First-principles data

compound, symmetry, case, method, result, measured
Ti5Co6In, P-3m1, -, DFT (r2SCAN), density 7.22 g/cm³; energy above competing phases 0 meV/atom; cohesive energy 4.89 eV/atom; states at Fermi level 0.36 per eV per atom, -
hexagonal Bi2Ge2Te5, -, -, r2SCAN+D4, shear modulus 23 GPa; Young's modulus 55 GPa, -
monoclinic ZnCa2Se3, Cc, -, r2SCAN+rVV10, formation energy -1.70 eV/atom, -
tetragonal Ga2BiS4, P4/nnc, -, perturbation theory (r2SCAN), "electronic permittivity, as AMSET was given it 6.3", -
γ-lithium iron(III) oxide, I41/amd, -, "r2SCAN+U, with HSE06's ε∞", "highest vibration at Γ, with the longitudinal shift 704 cm⁻¹; static birefringence 1.992", -
tetragonal In2CdSiAs4, I-42m, -, r2SCAN+rVV10, calculated least direct gap 0.66 eV, -
rhombohedral Sr6ScAlB6O18, R-3, -, DFT (r2SCAN), lattice thermal conductivity along a at 300 K by the Boltzmann equation in r2SCAN 2.63 W/(m K); lattice thermal conductivity along b at 300 K by the Boltzmann equation in r2SCAN 2.63 W/(m K); lattice thermal conductivity along c at 300 K by the Boltzmann equation in r2SCAN 3.47 W/(m K); free path beyond which half of the heat is carried at 300 K by the Boltzmann equation in r2SCAN 25.5 nm; mean lattice thermal conductivity with one isotope of each element at 300 K by the Boltzmann equation in r2SCAN 2.93 W/(m K); share of the heat-carrying phonons' scattering that is by four-phonon collisions at 300 K by the Boltzmann equation in r2SCAN 5.9 %, -
chalcopyrite zinc silicon arsenide, -, -, Boltzmann equation in the hybrid HSE06, "share of the lattice thermal conductivity that is tunnelling between modes at 300 K by the Boltzmann equation in HSE06 0.76 %; ratio of the best direction's lattice thermal conductivity to the worst's at 300 K by the Boltzmann equation in HSE06 1.03; lattice thermal conductivity in its worst direction at 300 K by the Boltzmann equation in HSE06 20.70 W/(m K); mean width of the phonons, as a share of their frequency, in HSE06 at 300 K 0.5 %; mean lattice thermal conductivity at 300 K by the Boltzmann equation in HSE06 21.06 W/(m K)", thermal conductivity = 14 W/(m K) (300 K)
Fe2(C2O4)(HPO4)2·4H2O, P21/c, -, "PBEsol+DMFT at 600 K with no U on the anions, paramagnetic, at long wavelengths", long-wave refractive index by DMFT 1.631, -
InGaS3, Cmc21, -, r2SCAN+rVV10, "mean linear thermal expansion at 300 K in the full quasi-harmonic approximation by r2SCAN 11.0 10⁻⁶/K; share of the positive part of the expansion at 300 K that modes with a negative Grüneisen parameter cancel, by r2SCAN 0.00 %", -
monoclinic Zn2Zr4O, C2/m, (100) face, DFT (r2SCAN), surface energy 1.57 J/m2, -
monoclinic Sc4Te4Se, C2/m, -, "Meep, on r2SCAN+rVV10", wire-grid extinction ratio at 365 nm 19.8 dB; wire-grid transmittance at 365 nm 69 %, -
Mn4RuAl5, Pmmm, -, DFT (r2SCAN), density 5.54 g/cm³; energy above competing phases 43 meV/atom; cohesive energy 4.10 eV/atom; states at Fermi level 0.34 per eV per atom, -
Sc3SbSe2, P-3m1, -, DFT (r2SCAN), density 5.22 g/cm³; energy above competing phases 40 meV/atom; cohesive energy 4.84 eV/atom; states at Fermi level 0.52 per eV per atom, -
tetragonal ordered AlSb0.75P0.25, I-42m, -, r2SCAN+rVV10, lattice thermal conductivity in its best direction at 300 K by the Boltzmann equation in r2SCAN 36.95 W/(m K), -
rhombohedral InCdAsS, R3m, (10-14) face, r2SCAN+rVV10, surface energy 0.79 J/m2, -